DFT results

MgSn2O3 (No. 59), 2D sheet, 1 layer
functional: PET-OMAD-S+D3(BJ) (machine-learned potential)
energy of cleavage: 0.64 J/m²

SrAg4Zn (No. 156), Y_Sr, 1 in 9
functional: MS0
density of electronic states g(E) within roughly 0.4 eV on either side of the Fermi level: 0.391 states/eV per atom

potassium silver carbonate (No. 73), Si_C, 1 in 4
functional: HSE06
calculated largest gap near EF: 3.594 eV
calculated energy separation between the highest filled and lowest empty states: 3.594 eV

Ga4Al2P3As3 (Pm), Sn substituting for Al (next to 2 As and 2 P), 1 in 4
functional: r2SCAN+rVV10
substitution energy E_sub: 2.22 eV

(100)-oriented In3P2As surface (No. 31), 6.3 Å film
functional: TASK
IP: 5.29 eV

vysotskite (palladium(II) sulfide) (No. 84), Br_S, 1 in 16
functional: optB86b-vdW
remark: doubtful: it includes the strain energy of another functional's geometry
substitution energy E_sub: 0.74 eV

Tl2ZnSnSe4 (No. 121), Cd_Zn, 1 in 4
functional: r2SCAN+SOC
substitution energy E_sub: 0.08 eV

MnIr5, thin (010)-oriented layer, about 11 Å thick
functional: LDA
work function: 5.70 eV

TaIr2 (I41/amd), (101) surface, 7.7 Å film
functional: HSE03
calculated bandgap: 0.00 eV

(110)-oriented Sn3Se4 surface (No. 12), 3.8 Å film
functional: r2SCAN+D3(BJ)-ATM
EA: 4.59 eV

(11-20)-oriented SrAg2Zn surface (No. 160), 4.5 Å film
functional: rev-vdW-DF2
remark: doubtful: it includes the strain energy of another functional's geometry
surface energy σ: 0.75 J/m²

Zn5SSe2Te2 (No. 8)
functional: HSE06
calculated minimum direct energy gap: 1.959 eV

Fr3As (P63/mmc), neutral As vacancy, 24-atom cell
functional: PBEsol
density of electronic states g(E) within roughly 0.4 eV on either side of the Fermi level: 0.420 states/eV per atom

SrAu2ZnSn (I-4m2), (100) surface, 6.6 Å film
functional: r2SCAN+SOC
remark: doubtful
density of electronic states g(E) within roughly 0.2 eV on either side of the Fermi level: 0.499 states/eV per atom

(100)-oriented Mg6AuGa surface (No. 139), 12.3 Å film
functional: r2SCAN
avg. NN distance rNN: 2.888 Å
slab thickness between the outermost nuclei: 10.43 Å
shortest interatomic distance: 2.773 Å

KOsOCl4 (No. 12), 2D sheet, 2 layers
functional: r2SCAN+D3(BJ)
remark: doubtful
electron spin polarization in an energy window around EF: -58.01 %
max. atomic spin moment ms: 0.214 Bohr magnetons

(110)-oriented VNi2Al3 surface (No. 123), 7.8 Å film
functional: r2SCAN
surface energy σ: 1.95 J/m²

Mg4Pt2PdAu (R-3m), neutral Au-on-Pt antisite, 32-atom cell
functional: r2SCAN
density of electronic states g(E) within roughly 0.4 eV on either side of the Fermi level: 0.307 states/eV per atom

(11-20)-oriented VHfNbC3 surface (No. 156), 9.4 Å film
functional: PBEsol
density of electronic states g(E) within roughly 0.2 eV on either side of the Fermi level: 0.456 states/eV per atom

ScNi4As2 (P42/mnm), Zr substituting for Sc, 1 in 4
functional: HSE06
remark: doubtful: it includes the strain energy of another functional's geometry
substitution energy E_sub: 0.14 eV

MgCN2 (R-3m), (11-20) surface, 9.8 Å film
functional: HSE06
EA: 1.47 eV

Pb2CdO2I2, F substituting for O in a sheet, 1 in 10
functional: HSE06
remark: doubtful
work function: 2.74 eV

CoNi2Ga6 (No. 164), Fe_Ni, 1 in 8
functional: r2SCAN
substitution energy E_sub: 1.19 eV

Hf4CN3 (No. 123), Vac_C^0, 32-atom cell
functional: HSEsol
density of electronic states g(E) within roughly 0.4 eV on either side of the Fermi level: 0.238 states/eV per atom

CsLi2Br3 (No. 115), Te_Br (4-fold site), 1 in 24
functional: r2SCAN
net spin magnetic moment per cell: 1 Bohr magnetons
max. atomic spin moment ms: 0.505 Bohr magnetons

(100)-oriented germania surface (No. 62), 4.8 Å film
functional: HSE06
calculated minimum direct energy gap: 4.602 eV
experimental value: bulk GeO2 (rutile, P42/mnm): band gap 4.68 eV (10 K, optical absorption)

AlPSe3 (No. 146), 2D sheet, 1 layer
functional: r2SCAN+D3(BJ)
remark: doubtful
IP: 4.73 eV

Zr2NiS4 (No. 8), Vac_Zr^0 (7-fold site), 35-atom cell, from the pure elements
functional: r2SCAN+rVV10
E_form: 6.09 eV

ordered MoS1.25Se0.75 (No. 156), Vac_Se^0 (site 3 of 3), 36-atom cell, from the pure elements
functional: MACE-MPA-0+D3(BJ) (machine-learned potential)
E_form: 2.58 eV

(001)-oriented cadmium diarsenide surface (No. 92), 15.5 Å film
functional: PET-OMAD-S (machine-learned potential)
surface energy σ: 0.32 J/m²

K2NiF4-type Ca2SiO4 (I4/mmm), Ag substituting for Ca, 1 in 10
functional: PBEsol
net spin magnetic moment per cell: 1 Bohr magnetons
max. atomic spin moment ms: 0.275 Bohr magnetons

Sc2In3GaN6 (No. 8), As_N (site 6 of 6), 1 in 24
functional: mBEEF
calculated largest gap near EF: 0.982 eV
calculated energy separation between the highest filled and lowest empty states: 0.982 eV